Computed values

- ordered GeS$_{0.2}$Se$_{0.2}$Te$_{0.6}$ (Cm): DFT (LDA) conduction-band effective mass 0.18 m0
- SiGe (R-3m), -0.75% biaxial strain in the (0001) plane: PW91 conduction-band effective mass 0.27 m0
- Cd$_5$Pb$_3$Te$_8$ (Cm): TASK conduction-band effective mass 0.34 m0
- ZrS$_2$ (zirconium disulphide) (I$\bar{4}$2d): AM05 conduction-band effective mass 0.93 m0
- Ba$_2$ZrPbO$_6$ (P4/mmm), +2% uniaxial strain along [001], other dimensions held: DFT-r2SCAN conduction-band effective mass 0.21 m0
- ordered HfSn$_{0.5}$Si$_{0.5}$O$_4$ (Imm2): DFT-r2SCAN conduction-band effective mass 0.56 m0
- K$_3$P (tripotassium phosphide) (P6$_3$/mmc), +1.8% shear strain between [1-100] and [0001]: DFT-PBE (remark: doubtful: the gap is so narrow that the bands may be inverted) conduction-band effective mass 0.11 m0
- cubic strontium titanium trioxide (Pm$\bar{3}$m), at 20 GPa: DFT (LDA) conduction-band effective mass 0.48 m0 [experiment: SrTiO3 (Pm-3m): electron mass 1.8 mₑ (roughly, a density-of-states mass, at light doping, below 9 K, from the electronic specific heat, on Nb-doped single crystals)]